{"formula": "AlInS6Zn3", "sg": "R3m, no. 160", "xc": "rVV10", "heat of formation [eV atom⁻¹]": -0.8}
{"formula": "MgSnF6", "sg": "Fm-3m", "xc": "PBEsol", "cell volume per atom [A^3/atom]": 15}
{"formula": "chalcopyrite MgN2Si", "xc": "HISS", "theoretical minimum direct band gap [eV]": 5.674, "observed": "MgN2Si (Pna21): smallest direct gap 6.35 eV (film, optical transmittance)"}
{"formula": "orthorhombic PtSi", "sg": "Pnma, no. 62", "xc": "PBEsol", "cell volume per atom [A^3/atom]": 15, "observed": "volume 14.95 Å³/atom (diffraction)"}